First-principles data

We ran DFT (PBE) on a thin film exposing the (110) face of tantalum carbide (TaC) (about 8 Å thick, with Ti for the outermost Ta) and found that its work function Φ is 3.8 eV.

When chromium rhenium oxide (CrReO4) (space group P-43m) is calculated with DFT (r2SCAN), the lattice parameter along the a axis is 4.375 angstrom, the crystal density is 5.991 g/cm^3, the average nearest-neighbour interatomic distance is 1.805 angstrom and the average distance d_avg from Cr to the 4 nearest atoms is 2.029 angstrom.

When the N_C defect (site 2 of 3) in tin carbide (SnC) (space group P6_3mc) (1 in 18) is calculated with DFT (r2SCAN), the lattice parameter along the a axis is 3.570 angstrom, the unit-cell parameter c is 17.52 angstrom, the mean distance between the dopant and its 4 nearest neighbours is 2.202 angstrom and the per-atom volume change ΔV/V_0 is 0.255 %.

When a neutral Cu interstitial in Sc2InGaO6 (space group P-3m1) (30-atom cell) is calculated with DFT (PBE) (remark: doubtful), the cell spin magnetic moment is 0.000 μ_B and the largest atomic spin magnetic moment is 0.000 μ_B.

We ran DFT (PBE) on chalcopyrite AgGaSe2 (space group I-42d) and found that its heat of formation is -0.5 eV per atom. When it is measured, the formation enthalpy is -239.4 kJ/mol (298 K, EMF).

When a nanosheet of tin hafnium oxide (SnHfO3) (space group R-3) (1 layer) is calculated with DFT (LDA), the electron affinity χ is 2.1 eV.

We ran PBE0@PBE on the HInO2(100) surface (space group Pmn2_1) (5.0 Å film) and found that its calculated smallest valence-to-conduction band gap at the same k-point is 3.806 eV. In experiments on HInO2 (Pmn21), the optical gap is 3.7 eV (at an unstated temperature, by diffuse reflectance, on a powder).

When the (11-20) facet of yttrium aluminum oxide (YAlO3) (space group R-3c) (5.3 Å film) is calculated with HSE06@PBE, the valence band maximum below the vacuum level is 7.5 eV.

We ran SevenNet-l3i5 (machine-learned potential) on intermetallic AuAg9In2 (space group P4/mmm) and found that its K_0 is 85 GPa.

When Mg2CdZn3O6 (space group P31m) is calculated with SevenNet-0 (machine-learned potential), the G_Hill is 37.96 GPa, the polycrystalline Young's modulus (Hill) is 102.9 GPa, the highest Γ-point phonon frequency of the simulation cell is 561.3 cm⁻¹, the ΔH_mix relative to CdZnO2 (P3m1) and MgZnO2 (P3m1) is -8.532 meV atom⁻¹, the isotropic Poisson ratio (VRH) is 0.356 and the aggregate compressional wave velocity V_P is 5.936 km s⁻¹.

We ran DFT (PBE) on magnesium zinc telluride (Mg3ZnTe4) (space group P-43m) and found that its conduction-band effective mass is 0.16 m0.

When the In2AlAs2Sb(010) surface (space group Imm2) (8.6 Å film) is calculated with DFT (r2SCAN), the average nearest-neighbour interatomic distance is 2.597 angstrom, the film thickness measured between the outermost atomic centers is 7.166 angstrom and the shortest nearest-neighbor distance is 2.501 angstrom.

When a nanosheet of lead tin oxide (PbSnO2) (space group P4/nmm) (2 layers) is calculated with PBE0@PBE, the calculated smallest valence-to-conduction band gap at the same k-point is 3.047 eV.

We ran DFT (PBE) on the Sn2SiC(11-20) surface (space group R3m) (7.7 Å film) (remark: doubtful: it includes the strain energy of another functional's geometry) and found that its surface energy γ is 0.5 J/m2.

When a nanosheet of InGaSSe (space group P3m1) (2 layers) is calculated with optB88-vdW (remark: doubtful), the valence band maximum below the vacuum level is 5.9 eV.

When the Ni2GeSi(010) surface (space group P2_1/m) (5.1 Å film) is calculated with DFT (PBEsol), the work function Φ is 4.4 eV.

We ran PET-OMat-S (machine-learned potential) on the intermetallic RuFe2(100) surface (space group Fmmm) (7.2 Å film) and found that its surface energy γ is 2.5 J/m2.

We ran DFT (PBE) on the Ni_Si^× defect (next to 2 Co and 2 Ni) in cobalt nickel silicide (Co3NiSi8) (space group Cmmm) (24-atom cell) and found that its DOS within ~0.4 eV of E_F is 0.416 states/eV per atom.

We ran DFT (PBE) on the zircon GdVO4(110) surface (5.1 Å film) and found that its surface energy γ is 0.6 J/m2.

When the intermetallic MnFeNi2(100) surface (space group I-4m2) (7.0 Å film) is calculated with MEAM (force field) (remark: not the ground state), the surface energy γ is 2.0 J/m2.

When intermetallic Ru2RhCoAl4 (space group P4/mmm) is calculated with DFT (PBE), the c33 is 332.5 GPa and the c44 is 121.9 GPa.

When the Hf4NbC3N2(010) surface (space group Imm2) (4.5 Å film) is calculated with DFT (r2SCAN) (remark: doubtful), the DOS within ~0.2 eV of E_F is 0.194 states/eV per atom.

When the Cu_Ru defect in intermetallic RuNiAl4 (space group R-3m) (1 in 4) is calculated with DFT (PBE) (remark: doubtful: it includes the strain energy of another functional's geometry), the substitutional energy is 0.2 eV.

We ran DFT (LDA) on the V_Pb^× defect in tin lead germanide (SnPb2Ge3) (space group I-4m2) (30-atom cell) (remark: doubtful) and found that its DOS within ~0.4 eV of E_F is 0.338 states/eV per atom.